Calculated properties

Crystal & Space group & Case & expt. & Theory & Result \\
\hline
CuCoIrW & F-43m & - & - & DFT (PBEsol) & a 5.931 angstrom; ρ 15.88 g cm⁻³; ⟨dNN⟩ 2.568 angstrom; distance from iridium to the closest atom in its first coordination shell 2.568 angstrom; longest center-to-vertex distance in the Ir coordination polyhedron 2.568 angstrom \\
SnGe12Pb3 & Pm & - & - & DFT (r2SCAN) & volume per atom 27 Å³/atom \\
Re3S3SeTe2 & Cm & - & - & rev-vdW-DF2 & magnetic moment 0.1 Bohr magnetons per atom \\
khatyrkite (CuAl2) & - & ε_[100] = -0.75%, uniaxial & unstrained CuAl2 (I4/mcm): volume = 14.96 Å³/atom (diffraction) & DFT (LDA) & volume per atom 14 Å³/atom \\
Pb7S5Se2 & C2/m & -1.5% biaxial strain in the (001) plane & - & DFT (r2SCAN) & strain energy Es 3.755 meV atom⁻¹; mean biaxial stress (tension positive) -1.483 GPa \\
PtFeSb6 & C2/m & - & - & DFT (r2SCAN) & theoretical lowest direct band-gap energy E_dir 0.226 eV \\
SnSc2MgO6 & P-6m2 & - & - & DFT (PBEsol) & volume per atom 12 Å³/atom \\
FePdSe4 & C2/m & spins parallel & - & rev-vdW-DF2 & magnetic moment 0.2 Bohr magnetons per atom \\